Formula, Symmetry, Case, Functional, Result, experiment
trigonal As1 B3 Ga5 N7, "P3m1, no. 156", -, r²SCAN+rVV10, density 5.443 g/cm3; mean nearest-neighbor separation 1.760 Å; length of lattice vector a 2.913 Å; unit-cell parameter c 23.01 Å; average B-site bond length (4 nearest neighbors) 1.701 Å, -
orthorhombic Ir1 Se3 Y4, "Cmmm, no. 65", -, r²SCAN, density 6.643 g/cm3; mean nearest-neighbor separation 2.836 Å; length of lattice vector a 8.327 Å; cell length b 11.68 Å; unit-cell parameter c 4.034 Å; average Se-site bond length (6 nearest neighbors) 2.957 Å, -
hexagonal O1 Sn1, "P-62m, no. 189", -, r²SCAN, density 6.688 g/cm3; mean nearest-neighbor separation 2.277 Å; length of lattice vector a 5.946 Å; unit-cell parameter c 3.277 Å; mean first-shell distance at the Sn site 2.439 Å, O1 Sn1 (P4/nmm): density 6.45 g/cm³ (given as specific gravity)
tetragonal Co1 Mn2 Pt1, "I-4m2, no. 119", -, r²SCAN, density 10.69 g/cm3; mean nearest-neighbor separation 2.645 Å; length of lattice vector a 3.741 Å; unit-cell parameter c 8.077 Å; average Mn-site bond length (12 nearest neighbors) 2.717 Å, -
monoclinic Ag3 Bi2, "C2/m, no. 12", -, r²SCAN, density 10.52 g/cm3; mean nearest-neighbor separation 2.874 Å; length of lattice vector a 9.951 Å; cell length b 5.703 Å; unit-cell parameter c 4.636 Å; average Bi-site bond length (13 nearest neighbors) 3.364 Å, -
tetragonal Mn5 Se1 Te4, "I-4m2, no. 119", "AFM, alternating (100) planes", GGA-PBEsol, density 5.210 g/cm3; mean nearest-neighbor separation 2.597 Å, -
GeSe3, P21/m, -, r²SCAN+rVV10, density 5.205 g/cm3; mean nearest-neighbor separation 2.404 Å; length of lattice vector a 5.632 Å; cell length b 3.913 Å; unit-cell parameter c 9.356 Å; conventional unit cell angle β 106.7 degrees, "Ge0.25Se0.75 (alloy, amorphous): density 4.35 g/cm³"
orthorhombic Co3 Ti3 V2, "Immm, no. 71", -, r²SCAN, density 6.579 g/cm3; mean nearest-neighbor separation 2.542 Å; length of lattice vector a 2.965 Å; cell length b 4.160 Å; unit-cell parameter c 17.28 Å; average Co-site bond length (8 nearest neighbors) 2.572 Å, -
rhombohedral K1 La1 Se2, "R-3m, no. 166", -, GGA-PBEsol, density 4.447 g/cm3; mean nearest-neighbor separation 3.080 Å; length of lattice vector a 4.386 Å; unit-cell parameter c 22.59 Å; average La-site bond length (6 nearest neighbors) 2.997 Å, "a = 4.405 Å (single crystal, 300 K, single-crystal X-ray diffraction)"
Zr2TaMn3, P4/mmm, -, GGA-PBEsol, density 9.786 g/cm3; mean nearest-neighbor separation 2.665 Å; length of lattice vector a 3.095 Å; unit-cell parameter c 9.356 Å; average Zr-site bond length (14 nearest neighbors) 2.884 Å, -
CaPdPb4, Cmcm, -, r²SCAN, density 9.701 g/cm3; mean nearest-neighbor separation 2.992 Å; length of lattice vector a 4.681 Å; cell length b 18.64 Å; unit-cell parameter c 7.651 Å; mean first-shell distance at the Pb site 3.318 Å, -
tetragonal La2 O2 Zr1, "I4/mmm, no. 139", -, r²SCAN, density 5.148 g/cm3; mean nearest-neighbor separation 2.679 Å; length of lattice vector a 3.977 Å; unit-cell parameter c 16.35 Å; average Zr-site bond length (20 nearest neighbors) 4.210 Å, -
cubic P1 Zr4, "Pm-3m, no. 221", -, r²SCAN, density 5.548 g/cm3; mean nearest-neighbor separation 2.659 Å; length of lattice vector a 4.912 Å; average P-site bond length (6 nearest neighbors) 2.456 Å, -
tetragonal Mn1 Rh2 Y1, "P4/mmm, no. 123", -, GGA-PBEsol, density 8.914 g/cm3; mean nearest-neighbor separation 2.768 Å; length of lattice vector a 4.432 Å; unit-cell parameter c 3.316 Å; average Y-site bond length (8 nearest neighbors) 2.768 Å, -
rocksaline MgWN2, -, -, r²SCAN, density 10.10 g/cm3; mean nearest-neighbor separation 2.133 Å; length of lattice vector a 2.913 Å; unit-cell parameter c 10.56 Å; average W-site bond length (6 nearest neighbors) 2.128 Å, "a = 2.911, c = 10.586 Å (laboratory powder XRD)"
tetragonal Pb1 Se2 Sn1, "P4/mmm, no. 123", -, r²SCAN, density 7.064 g/cm3; mean nearest-neighbor separation 3.050 Å; length of lattice vector a 4.318 Å; unit-cell parameter c 6.101 Å; average Se-site bond length (6 nearest neighbors) 3.052 Å, -